First-principles data

1. K₂LiGaF₆ [Fm3̄m, cubic], pressurized to 10 GPa: vdW-DF3-opt2 (remark: doubtful) hole effective mass mh* harmonically averaged over directions 2.209 m_0
2. ordered In₀.₆Ga₀.₄As₀.₂Sb₀.₈ [Imm2, orthorhombic]: PET-MAD-S 1.6 (machine-learned potential) bulk modulus B 47 GPa
3. Ti₄Mo [R3̄m, rhombohedral]: LDA electronic density of states near the Fermi level (within about 0.2 eV) 1.161 states/eV per atom
4. antimony arsenide [Imm2, orthorhombic]: rev-vdW-DF2 calculated band gap Eg 0.00 eV [observed: SbAs (R3m): band gap = 0 eV (metallic, no gap)]
5. Fe₇Pd₉ [I4/mmm, tetragonal]: EAM (force field) (remark: not the ground state; doubtful: it relaxed to a cell whose proportions differ from the given one's by over 8%) V/N 13.5 Å³ per atom
6. ScPtCo2 [P4/mmm]: AM05 electronic density of states near the Fermi level (within about 0.2 eV) 1.205 states/eV per atom, avg. Fermi velocity vF 2.087 10⁵ m/s, spin polarization near the Fermi level -89.49 %, largest local spin magnetic moment μ_spin 1.506 μ_B
7. HfZr₃Ti₃Ga [P3m1, trigonal]: PET-OMAD-S (machine-learned potential) heat of formation -0.09 eV atom⁻¹
8. LuSc₅SiSe₃S₂ [Cm, monoclinic]: r²SCAN mean bond length between the Lu site and its 6 nearest neighbours 2.750 angstrom
9. orthorhombic calcium zirconium trioxide, (010) in-plane biaxial strain of +2.4%, no out-of-plane cell relaxation: r²SCAN (remark: doubtful: two programs disagree under PBEsol) strain energy Es 17.27 meV/atom
10. cobalt diselenide [C2/m, monoclinic], pressurized to 9 GPa: rev-vdW-DF2 V/N 16.2 Å³ per atom [observed: CoSe2 (Pa-3) at ambient pressure: volume = 16.76 Å³/atom (diffraction)]
11. NbCo2Al3 [P4/mmm]: mBEEF calculated band gap Eg 0.00 eV
12. SrCoRh₄P₂ [Immm, orthorhombic]: HSE06 calculated band gap Eg 0.00 eV
13. MnRuRhGe [F-43m], -1% biaxial strain in the (001) plane: PBEsol V/N 13.1 Å³ per atom
14. Sc₆GeTe₃Se₂ [C2/m, monoclinic]: PBEsol elastic-constant Debye temperature TD 338.7 K
15. LaFeCuAl₅ [Imm2, orthorhombic]: HSE06 calculated band gap Eg 0.00 eV
16. ordered AgAlS₁.₅Te₀.₅ [C2, monoclinic]: PET-OMat-S (machine-learned potential) heat of formation -0.65 eV atom⁻¹